First-principles data

lithium carbodiimide (space group I4/mmm, No. 139)
functional: DFT (PBE)
electron effective mass m*: 0.92 m_0

c-boron nitride, ε<sub>biax</sub> = -0.5% in the (001) plane
functional: GW (G0W0 from PBE)
theoretical energy band gap: 6.0 eV
experiment: unstrained BN (zincblende, F-43m): band gap 6.4 eV (300 K, indirect)

Zn2Pb (space group Fm-3m)
functional: DFT (LDA)
volume: 22 Å³ per atom

Ag<sub>2</sub>CuRu (space group P3m1, No. 156)
functional: DFT (r2SCAN)
average DOS within approximately ±0.2 eV of the Fermi level: 0.742 states/eV per atom
Fermi-surface average of v<sub>F</sub>: 4.300 10⁵ m/s
Drude ħω_p (rms average over x, y and z): 6.136 eV
bare in-plane plasma frequency ω<sub>p</sub>,ab: 6.513 eV
c-axis Drude plasma frequency: 5.303 eV
⟨ρλ⟩ (orientational average): 8.373 10⁻¹⁶ Ω m²

diamond cubic Si (space group Fd-3m), at 8 GPa
functional: PET-OMAD-S (machine-learned potential)
longitudinal sound velocity v<sub>l</sub> (polycrystalline): 8.653 km/s
shear sound speed (polycrystalline): 4.485 km/s
Debye temperature Θ<sub>D</sub> from the average sound velocity: 564.5 K
experiment: Si (Fd-3m) at ambient pressure: longitudinal speed of sound 8430 m/s, transverse speed of sound 5.4 km/s, Debye temperature 658 K (value at 0 K)

matlockite-type SrFBr
functional: HSE06@PBE
theoretical minimum direct band gap: 6.402 eV

magnesite (magnesium carbonate) (space group R-3c, No. 167)
functional: PBE+D3(BJ)
electron effective mass m*: 1.19 m_0

ordered Hf<sub>0.25</sub>Zr<sub>0.75</sub>NiSn (space group P-43m, No. 215)
functional: DFT (PBEsol)
crystal density: 8.664 g/cm3
mean nearest-neighbour (NN) spacing: 2.621 angstrom
unit-cell parameter a: 6.061 angstrom
mean interatomic distance between hafnium and its 4 nearest neighbouring atoms: 2.614 angstrom
mean interatomic distance between zirconium and its 4 nearest neighbouring atoms: 2.628 angstrom

rocksalt lead(II) selenide
functional: DFT (PBE)
polycrystalline Poisson's ratio ν (Hill average): 0.256
longitudinal sound velocity v<sub>l</sub> (polycrystalline): 3.249 km/s
shear sound speed (polycrystalline): 1.861 km/s
Debye temperature Θ<sub>D</sub> from the average sound velocity: 198.2 K
experiment: Poisson's ratio 0.291 (isotropic average of measured elastic constants), longitudinal speed of sound 3200 m/s (300 K, ultrasonic pulse-echo), transverse speed of sound 1760 m/s, or 1.76 km/s (NaCl type), Debye temperature 138 K (cubic, single crystal)

WMoCuAl<sub>5</sub> (space group P4/mmm, No. 123)
functional: DFT (r2SCAN)
bulk modulus B: 163 GPa

alpha-molybdenum diboride, at p = 20 GPa
functional: PET-OMAD-S (machine-learned potential)
remark: without LO-TO splitting
highest-frequency Γ mode without LO–TO splitting: 930 cm^-1

MgO (space group Fm-3m), +4.5% shear strain between [001] and [110]
functional: DFT (PBEsol)
polycrystalline Poisson's ratio ν (Hill average): 0.188
longitudinal sound velocity v<sub>l</sub> (polycrystalline): 9.515 km/s
shear sound speed (polycrystalline): 5.899 km/s
Debye temperature Θ<sub>D</sub> from the average sound velocity: 918.7 K
experiment: unstrained MgO (Fm-3m): Debye temperature 946 K (limit as T approaches 0 K); unstrained MgO (periclase, Fm-3m): longitudinal speed of sound 9.68 km/s, transverse speed of sound 6.01 km/s (298 K, isotropic average from elastic moduli); unstrained MgO (rock salt, Fm-3m): Poisson's ratio 0.185 (300 K, Hill average of single-crystal constants, ultrasonic pulse)

wurtzite magnesium selenide
functional: PET-OMat-S (machine-learned potential)
volume: 27 Å³ per atom

B2 RuGa, ε<sub>biax</sub> = +1% in the (110) plane
functional: DFT (LDA)
volume: 13 Å³ per atom
experiment: unstrained RuGa (Pm-3m): volume 13.64 Å³/atom (diffraction)

beta-lithium aluminide
functional: DFT (PBEsol)
average DOS within approximately ±0.2 eV of the Fermi level: 0.180 states/eV per atom
Fermi-surface average of v<sub>F</sub>: 5.512 10⁵ m/s
Drude ħω_p (rms average over x, y and z): 3.056 eV
⟨ρλ⟩ (orientational average): 30.49 10⁻¹⁶ Ω m²

KYO2 (space group R-3m)
functional: DFT (r2SCAN)
theoretical minimum direct band gap: 4.795 eV